First-principles data

When C1 La1 O4 Tl1 [#187] is calculated with PBEsol, the theoretical energy band gap is 2.79 eV.
We ran r2SCAN on hafnium nickel antimonide (Hf3Ni3Sb4) [#220] and found that its ρ_calc is 10.79 g/cm³, its E_hull (compound itself excluded from the hull) is 52 meV atom⁻¹ and its atomization energy per atom is 4.93 eV/atom.
We ran HSE06 on La2MgGeO6 [R-3] (remark: without LO-TO splitting) and found that its highest-frequency Γ mode without LO–TO splitting is 732 cm^-1.
We ran HSE06, as a correction to r2SCAN+rVV10 on the (001) face of Al1 Au1 B4 Cd4 F28 [#2] and found that its HSE06 depth of the valence band maximum below the vacuum level is 12.16 eV and its HSE06 electron affinity of the most stable surface is 8.83 eV.
We ran r2SCAN on ruthenium antimonide (Ru3Sb) [#194] and found that its cell volume per atom is 15.1 Å^3/atom.
We ran HSE06 on indium aluminum phosphide (InAl3P4) [#215] and found that its cell volume per atom is 21.7 Å^3/atom.
We ran r2SCAN on potassium niobium nitride (KNbN2) [#33] and found that its bulk modulus K is 58 GPa.
We ran HSE06 on (H3O)8NiSn3Cl24·32H2O [#2] and found that its theoretical energy band gap is 2.34 eV.
We ran r2SCAN on Mg2W3O8 [P63mc] and found that its ρ_calc is 8.42 g/cm³, its E_hull (compound itself excluded from the hull) is 25 meV atom⁻¹ and its atomization energy per atom is 6.28 eV/atom.
When scandium mercury boride (Sc5Hg4B8) [#164] is calculated with r2SCAN, the ρ_calc is 7.98 g/cm³, the atomization energy per atom is 4.88 eV/atom and the DOS at EF is 0.351 per eV per atom.
Experiment gives Y2Ge2O7 (P41212) a volume of 13.02 Å³/atom (diffraction). We ran r2SCAN on pyrochlore yttrium digermanate [#227] and found that its cell volume per atom is 11.1 Å^3/atom.
We ran r2SCAN+U+rVV10 on the (11-1) face of copper niobium oxide (CuNbO3) [#12] and found that its surface energy is 0.71 J m⁻².